Computed values

| compound | space group | experimental value | method | V/N [Å3/atom] |
|---|---|---|---|---|
| InAlSnF6 | Cm, monoclinic | - | r2SCAN+rVV10 | 15.0 |
| AgCu4(AsO4)3 | C2/c, monoclinic | volume 12.17 Å³/atom (diffraction) | r2SCAN+U | 12.1 |
| Nb3AsP6O24 | R3 | - | DFT (r2SCAN) | 14.2 |
| TiW3P4 | Pm, monoclinic | - | DFT (r2SCAN) | 14.8 |